DFT results

VNbCN (R3m, rhombohedral) by GGA-PBEsol -> D_calc 7.209 g cm⁻³, nearest-neighbor distance averaged over all atoms 2.098 angstrom, lattice parameter along the a axis 3.031 angstrom, cell parameter along the c axis 14.76 angstrom, avg. NN distance at the V site (6 neighbors) 2.102 angstrom
CaZn5 (P6/mmm) by GGA-PBEsol -> D_calc 6.054 g cm⁻³, nearest-neighbor distance averaged over all atoms 2.656 angstrom, lattice parameter along the a axis 5.293 angstrom, cell parameter along the c axis 4.149 angstrom, avg. NN distance at the Ca site (18 neighbors) 3.260 angstrom [measured: a = 5.405, c = 4.183 Å]
Heusler YCu2In (Fm-3m) by GGA-PBEsol -> D_calc 7.855 g cm⁻³, nearest-neighbor distance averaged over all atoms 2.832 angstrom, lattice parameter along the a axis 6.540 angstrom, avg. NN distance at the Cu site (8 neighbors) 2.832 angstrom [measured: a = 6.601 Å (diffraction)]
BaMg3S4 (Pm-3m, cubic) by GGA-PBEsol -> D_calc 3.165 g cm⁻³, nearest-neighbor distance averaged over all atoms 2.811 angstrom, lattice parameter along the a axis 5.621 angstrom, average distance from Mg to its 6 nearest neighbors 2.811 angstrom, average distance from Ba to its 6 nearest neighbors 2.811 angstrom
TlBiTeSe (C2/m, monoclinic) by GGA-PBEsol -> D_calc 8.297 g cm⁻³, nearest-neighbor distance averaged over all atoms 3.056 angstrom, lattice parameter along the a axis 15.36 angstrom, b-axis lattice constant 4.365 angstrom, cell parameter along the c axis 7.492 angstrom, β angle of the conventional unit cell 98.92 °
TaRuRhAl (P4mm, tetragonal) by r²SCAN -> D_calc 11.75 g cm⁻³, nearest-neighbor distance averaged over all atoms 2.618 angstrom, lattice parameter along the a axis 3.003 angstrom, cell parameter along the c axis 6.454 angstrom, avg. NN distance at the Ta site (14 neighbors) 2.883 angstrom
TaNb3 (Fm-3m, cubic) by GGA-PBEsol -> D_calc 10.89 g cm⁻³, nearest-neighbor distance averaged over all atoms 2.834 angstrom, lattice parameter along the a axis 6.545 angstrom, average distance from Nb to its 8 nearest neighbors 2.834 angstrom, average distance from Ta to its 8 nearest neighbors 2.834 angstrom
Mo3Al5 (P4/mmm) by GGA-PBEsol -> D_calc 5.869 g cm⁻³, nearest-neighbor distance averaged over all atoms 2.682 angstrom, lattice parameter along the a axis 3.793 angstrom, cell parameter along the c axis 8.313 angstrom, avg. NN distance at the Mo site (12 neighbors) 2.768 angstrom
MgO (Fm-3m), -0.5% biaxial strain in the (001) plane by GGA-PBEsol -> D_calc 3.596 g cm⁻³, nearest-neighbor distance averaged over all atoms 2.098 angstrom, shortest O–neighbor distance in the first coordination shell 2.098 angstrom, longest O bond length in the first coordination shell 2.115 angstrom, strain component in the direction normal to (001) 0.314 % [measured: unstrained MgO (Fm-3m): density = 3.58 g/cm³ (Irtran 5)]
ScTi3Ru4 (Im-3m, cubic) by GGA-PBEsol -> D_calc 8.481 g cm⁻³, nearest-neighbor distance averaged over all atoms 2.661 angstrom, lattice parameter along the a axis 6.146 angstrom, average distance from Sc to its 8 nearest neighbors 2.661 angstrom, average distance from Ti to its 8 nearest neighbors 2.661 angstrom
fluorite-type strontium fluoride, biaxially strained by +0.75% in the (110) plane by GGA-PBEsol -> D_calc 4.312 g cm⁻³, nearest-neighbor distance averaged over all atoms 2.497 angstrom, shortest Sr–neighbor distance in the first coordination shell 2.497 angstrom, longest Sr bond length in the first coordination shell 2.512 angstrom, strain component in the direction normal to (110) -0.642 % [measured: unstrained SrF2 (Fm-3m): density = 4.24 g/cm³ (theoretical full density)]
TiTaC2 (R-3m, rhombohedral) by GGA-PBEsol -> D_calc 10.03 g cm⁻³, nearest-neighbor distance averaged over all atoms 2.181 angstrom, lattice parameter along the a axis 3.097 angstrom, cell parameter along the c axis 15.12 angstrom, avg. NN distance at the Ti site (6 neighbors) 2.174 angstrom
antiperovskite Ni3CdN, biaxially strained by +1% in the (001) plane by GGA-PBEsol -> D_calc 9.073 g cm⁻³, nearest-neighbor distance averaged over all atoms 2.057 angstrom, shortest N–neighbor distance in the first coordination shell 1.882 angstrom, longest N bond length in the first coordination shell 1.917 angstrom, strain component in the direction normal to (001) -0.857 %
rock salt lead sulfide, biaxially strained by +2% in the (001) plane by r²SCAN -> D_calc 7.199 g cm⁻³, nearest-neighbor distance averaged over all atoms 2.972 angstrom, shortest Pb–neighbor distance in the first coordination shell 2.972 angstrom, longest Pb bond length in the first coordination shell 3.047 angstrom, strain component in the direction normal to (001) -0.505 % [measured: unstrained PbS (cubic, Fm-3m): density = 7.61 g/cm³]
YPtP (F-43m, cubic) by r²SCAN -> D_calc 8.446 g cm⁻³, nearest-neighbor distance averaged over all atoms 2.719 angstrom, lattice parameter along the a axis 6.280 angstrom, avg. NN distance at the P site (4 neighbors) 2.719 angstrom
TiAgPt2 (P-6m2, hexagonal) by GGA-PBEsol -> D_calc 14.66 g cm⁻³, nearest-neighbor distance averaged over all atoms 2.704 angstrom, lattice parameter along the a axis 2.800 angstrom, cell parameter along the c axis 9.108 angstrom, avg. NN distance at the Pt site (12 neighbors) 2.797 angstrom